When Li13Sn5 in P-3m1, No. 164 is calculated with DFT (PBE), the atomic volume is 18.1 Å3/atom. Measurements on it find a volume of 18.20 Å³/atom (diffraction). We ran r2SCAN meta-GGA on K2Cd2Te3 in Imm2, No. 44 and found that its atomic volume is 34.6 Å3/atom. We ran r2SCAN meta-GGA on Zr3MnSb5 in P63/mcm and found that its atomic volume is 22.8 Å3/atom. We ran DFT (PBE) on Sr3GaN3 in P63/m, No. 176 and found that its atomic volume is 19.5 Å3/atom. In experiments on it, the volume is 19.25 Å³/atom (235 K, diffraction). We ran r2SCAN meta-GGA on LaNiAl2H in Cmcm, No. 63 (non-spin-polarized) and found that its atomic volume is 15.9 Å3/atom. When Ca3La3Sb4 in Amm2, No. 38 is calculated with r2SCAN meta-GGA, the atomic volume is 32.4 Å3/atom. We ran r2SCAN meta-GGA on Sr2Pd2InH4 in Immm (no spin) and found that its atomic volume is 16.2 Å3/atom. When BaMg5As4 in I-4m2, No. 119 is calculated with HSEsol, the atomic volume is 24.4 Å3/atom. We ran r2SCAN meta-GGA on AlAsO4 in I-4, No. 82 and found that its atomic volume is 16.3 Å3/atom. Experimentally, AlAsO4 (P3121) has a volume of 13.63 Å³/atom (293 K, diffraction). We ran r2SCAN meta-GGA on Ca2Rh2In in C2/c, No. 15 and found that its atomic volume is 22.2 Å3/atom. When K2VF5 in P4/mmm, No. 123 is calculated with r2SCAN+U, the atomic volume is 17.2 Å3/atom. We ran HSE06 hybrid DFT on Ba4FeO5 in Pmmm, No. 47 and found that its atomic volume is 19.0 Å3/atom. When Ba3Mn2O8 in R-3m, No. 166 is calculated with r2SCAN+U, the atomic volume is 15.6 Å3/atom. In experiments on it, the volume is 15.53 Å³/atom (295 K, diffraction). We ran r2SCAN+U on Mn3AsBr3 in Pm-3m and found that its atomic volume is 23.7 Å3/atom. We ran r2SCAN+rVV10 on Hg6B8O15 in Cmcm, No. 63 and found that its atomic volume is 12.5 Å3/atom. We ran r2SCAN meta-GGA on Ta2B9 in P-62m, No. 189 and found that its atomic volume is 8.2 Å3/atom.